crystal  space group  case  method  result  expt.
SrCu(SeO₃)₂  C2/c  -  r2SCAN+U  volume 15.3 Å³/atom  volume 15.26 Å³/atom (diffraction)
Hg₂CdTe₂Se  Imm2  -  r2SCANh  magnetic moment 0.00 μB/atom  -
ZnAlSbTe  Pmn2₁  -  r2SCAN with the gap of HSE06, with independent particles  film's extinction coefficient k at 365 nm 1.39; film's refractive index n at 365 nm 3.93  -
CdSiAsP  I2₁2₁2₁  wavelength: 1550  HSE06 with independent particles, at long wavelengths  long-wave refractive index by independent particles on HSE06's bands 3.02; long-wave birefringence by independent particles on HSE06's bands 0.034  -